HSEsol predicts that trigonal V2TiCN2 (space group P-3m1, trigonal) has a theoretical VBM–CBM gap of 0.00 eV. HSE12s predicts that Ti3Ir (space group Fm-3m) has a theoretical VBM–CBM gap of 0.00 eV. When Ti3Ir (A15, Pm-3n) is measured, the band gap is 0 eV (a metal, no gap). DD-RSH-CAM gives hexagonal Ca3SeC3 (space group P-6m2, hexagonal) (+2% biaxial strain parallel to (0001)) a theoretical VBM–CBM gap of 2.40 eV. HSE06 predicts that scheelite-type scandium vanadate (space group I4_1/a, tetragonal) (-0.75% biaxial strain parallel to (001)) has a theoretical VBM–CBM gap of 4.00 eV. In experiments on unstrained ScVO4 (I41/amd), the optical gap is 3.49 eV (77 K, lowest band of the luminescence excitation spectrum).